Simulation summary

SevenNet-l3i5 (machine-learned potential) run on intermetallic NiIn4 in Ccce, -1% biaxial strain in the (001) plane finished: strain energy per atom = 1.041 meV/atom, ⟨σ∥⟩ (tension positive) = -0.724 GPa
GGA-PBE run on potassium sodium manganese arsenide K2NaMnAs2 in Ibam finished: maximum local spin moment = 3.690 μ_B
GGA-PBE run on HfCoGe in Pnma finished: formation energy per atom = -0.67 eV atom⁻¹
HSE run on Sb2Te3 in R-3m, at 8 GPa finished: theoretical band gap Eg = 0.00 eV [measured: Sb2Te3 (R-3m) at ambient pressure: band gap 0.3 eV (300 K)]
r²SCAN run on tantalum oxide Ta2O5 in Pbam (remark: doubtful: it includes the strain energy of another functional's geometry) finished: total-energy difference E − E_Pmm2 = 73.88 meV/atom
GGA-PBE run on CaCdZn4O6 in Cm finished: electron effective mass = 0.18 m_0
GGA-PBE run on MoS2, sheet, -2% uniaxial strain along a shortest lattice vector finished: ⟨dNN⟩ = 2.402 angstrom, separation of the outermost nuclei along the surface normal = 3.142 angstrom, shortest S nearest-neighbour distance = 2.402 angstrom, distance from sulfur to the furthest atom in its first coordination sphere = 2.420 angstrom, in-plane lateral strain = 0.478 %
GGA-PBEsol run on yttrium scandium nitride YSc7N8 in P2/m, -1.5% biaxial strain in the (001) plane finished: lattice constant a = 5.453 angstrom, cell parameter along the b axis = 3.147 angstrom, unit-cell edge length c = 10.66 angstrom, density = 4.750 g/cm³, ⟨dNN⟩ = 2.219 angstrom, shortest Y nearest-neighbour distance = 2.304 angstrom
r2SCAN+D3(BJ)-ATM+SOC run on intermetallic HfZrMo4 in F-43m finished: electronic density of states near the Fermi level (within about 0.2 eV) = 0.503 states/eV per atom
HSE06@PBE run on La3YAl4O12 in Im-3m, at 6 GPa finished: theoretical band gap Eg = 5.11 eV
PBE+D3(BJ) run on Bi2Te2S in R-3m, +3.6% biaxial strain in the (0001) plane finished: average volume per atom = 31.5 Å³/atom [measured: unstrained Bi2Te2S (R-3m): volume 32.48 Å³/atom (diffraction)]
WC run on zirconium molybdenum chromium nitride Zr2Mo5CrN8 in P2/m, at 3 GPa finished: electronic density of states near the Fermi level (within about 0.4 eV) = 0.462 states/eV per atom
GGA-PBEsol run on magnesium cadmium mercury sulfide MgCd2HgS4 in Cm, on the lattice of MgCd2HgSe4 finished: harmonic average of the effective mass of holes over crystal directions = 0.277 m_0
PET-MAD-S 1.6+D3(BJ) (machine-learned potential) run on magnesium cadmium telluride Mg3Cd5Te8 in Amm2, Amm2 order with 54% unlike pairs finished: lowest zone-center optical phonon frequency (negative if imaginary) = 28.49 cm⁻¹
RPBE run on intermetallic Ni2AgSn in Fm-3m finished: electronic density of states near the Fermi level (within about 0.2 eV) = 0.621 states/eV per atom, mean carrier speed at the Fermi energy = 5.709 10⁵ m/s
MACE-MPA-0 (machine-learned potential) run on tantalum tungsten nitride Ta5W5N12 in P321, +1.5% shear strain between [11-20] and [1-100] finished: strain energy per atom = 0.766 meV/atom, shear stress = 1.496 GPa